Calculations on Cs4RbPu3O12 (I4/mmm, no. 139) with HSE06 hybrid DFT yield a calculated E_g of 2.1 eV. With HSE06 hybrid DFT, we obtain for C5H8N4O3 (P21) a calculated E_g of 3.5 eV. With HSE06 hybrid DFT, we obtain for Ag2NiF4 (Pbam, no. 55) a calculated E_g of 2.7 eV. Calculations on ThFeH6 (R-3m) with HSE06 hybrid DFT yield a calculated E_g of 3.4 eV. Calculations on GaIrO4 (P21/c) with HSE06 hybrid DFT yield a calculated E_g of 1.1 eV. With HSE06 hybrid DFT, we obtain for InSn4As5 (R3m, no. 160) a calculated E_g of 0.7 eV. With HSE06 hybrid DFT, we obtain for ScNi4Sb (F-43m, no. 216) a calculated E_g of 0.4 eV. With HSE06 hybrid DFT, we obtain for CsRbAuP (P21/m) a calculated E_g of 1.3 eV. Calculations on LiCuSbO4 (Imma, no. 74) with r2SCAN meta-GGA yield a calculated E_g of 1.4 eV. Calculations on Bi3InSe6 (Cmc21) with HSE06 hybrid DFT yield a calculated E_g of 1.5 eV. Measurements on Bi1.5In0.5Se3 (alloy, R-3m) find a band gap of 0.6 eV (film, optical). With HSE06 hybrid DFT, we obtain for Ba6Mg7F26 (Immm, no. 71) a calculated E_g of 9.3 eV. With r2SCAN meta-GGA, we obtain for NbFeRh6 (P4/mmm, no. 123) a calculated E_g of 0.0 eV.